crystal  symmetry  case  functional  result  observed
In₄PAsSb₂  R3m  -  GGA-PBEsol  volume 31 Å³ per atom  -
scrutinyite (PbO₂)  -  -  GAM  volume 15 Å³ per atom  volume 13.49 Å³/atom (diffraction)
Rb₂CdZnSb₂  P-6m2  -  GGA-PBEsol  elastic constant C44 10.83 GPa; Poisson's ratio (Hill average) 0.239; longitudinal speed of sound in a polycrystal 3.115 km/s; transverse speed of sound in a polycrystal 1.823 km/s; elastic Debye temperature 184.3 K  -
Cd3S2Se  Immm  -  DFT-LDA  volume 20 Å³ per atom  -
GeSi₅C₆  P31m  in the SnSi₅C₆ lattice  HSE  calculated smallest direct gap 3.327 eV  -
Ba₂SrMn₂O₈  R-3m  -  MGGAC  largest spin moment on one atom 1.714 μB  -
CdZn₃SeTe₂S  Pm  -  GGA-PBEsol  electron effective mass 0.09 electron masses  -
CsICl₆  R-3m  -  DFT-LDA  lowest optical phonon at the zone centre (negative if imaginary) -34.79 cm⁻¹; mean electronic relative permittivity 4.919; long-wavelength refractive index (mean over directions) 2.218; birefringence (extraordinary less ordinary index) 0.220  -
CdSbP  I2₁2₁2₁  -  DFT-LDA  density of states within about 0.2 eV of the Fermi level 0.012 states/eV per atom  -
AlW4  I4/m  -  mBEEF  density of states within about 0.2 eV of the Fermi level 0.466 states/eV per atom  -
TlInCl₄Br₂  P1  -  HSE06+D3  mean distance from In to its 6 nearest neighbours 2.584 Å  -
K2SrCd2S4  C2/m  -  r2SCAN+SOC  formation energy -1.4 eV per atom  -